TPSSh run on LuInSi2O7 (C2) (remark: doubtful: it includes the strain energy of another functional's geometry) finished: mixing energy relative to In2Si2O7 and Lu2Si2O7 in the C2/m structure = 4.847 meV/atom
MACE-MPA-0 (machine-learned potential) run on CoCuSn4 (P4/mmm) finished: Hill-averaged shear modulus G_H = 21.38 GPa, VRH-averaged elastic modulus E = 58.06 GPa, elastic stiffness coefficient c11 = 102.3 GPa, elastic stiffness coefficient c12 = 66.21 GPa, elastic stiffness coefficient c13 = 42.43 GPa, elastic stiffness coefficient c33 = 108.6 GPa
DFT-PBEsol run on V2AlC (R-3m), on the lattice of Ti2AlC finished: phonon resistivity ρ_ph perpendicular to c at T = 300 K = 51.18 μΩ·cm, phonon contribution to the c-axis resistivity at 300 K = 39.91 μΩ·cm, total EPC strength λ = 0.499, electronic mean free path at T = 300 K = 2.919 nm [measured: unstrained V2AlC (P63/mmc): resistivity 26 μΩ cm (295 K), resistivity 25 μΩ cm (300 K)]
hybrid DFT (HSE06) run on Sc2HfAu (P4/mmm) finished: calculated band gap = 0.00 eV
TM run on γ-MoC (P-6m2), +2% biaxial strain in the (0001) plane, other dimensions held finished: DOS within ~0.2 eV of E_F = 0.219 states/eV per atom, average band velocity magnitude at E_F = 5.433 10⁵ m/s, strain energy E_s = 20.78 meV/atom, avg. in-plane stress (+ = tension) = 15.59 GPa
r2SCAN+SOC run on Tl2CuSbS4 (I-42m) finished: mean atomic volume = 27.6 Å³ per atom
hybrid DFT (HSE06) run on LaAu2Ag2 (I4/mmm) finished: DOS within ~0.2 eV of E_F = 0.354 states/eV per atom
HSE12 run on Mg2Sc2Pt3 (R-3m) finished: calculated band gap = 0.00 eV
r2SCAN+D3(BJ) run on BiSbP2S2 (P1) (remark: doubtful: the reference from which the result counts may be unsound) finished: mixing energy relative to SbPS and BiPS in the P1 structure = -0.393 meV/atom
DFT (r2SCAN) run on ZrRhPdAl (F-43m) finished: ΔE_f = -0.90 eV/atom
PET-OMat-S (machine-learned potential) run on HfPdAgCd (F-43m) finished: Hill-averaged shear modulus G_H = 20.85 GPa, VRH-averaged elastic modulus E = 59.01 GPa, elastic stiffness coefficient c11 = 122.3 GPa, elastic stiffness coefficient c12 = 112.9 GPa, elastic stiffness coefficient c44 = 49.07 GPa, polycrystalline Poisson's ratio ν (Hill average) = 0.415
hybrid DFT (HSE06) run on SrCuSeF (P4/nmm), -2% uniaxial strain along [110] finished: average lateral strain = 0.741 %
PBEsol+D3 run on Ca4AsSbO (I4mm), +0.8% biaxial strain in the (100) plane finished: mean atomic volume = 23.5 Å³ per atom
PET-MAD-S 1.6 (machine-learned potential) run on CaHfN2 (P4/nmm) finished: mean atomic volume = 15.8 Å³ per atom
DFT-PBEsol run on Cs2ThBr6 (P-3m1) (remark: doubtful) finished: directionally averaged hole effective mass (harmonic mean) = 1.484 m0
hybrid DFT (HSE06) run on Cs2SrCdCl6 (Fm-3m) finished: a-axis length = 10.97 angstrom, calculated density = 3.418 g/cm³, mean nearest-neighbor separation = 2.906 angstrom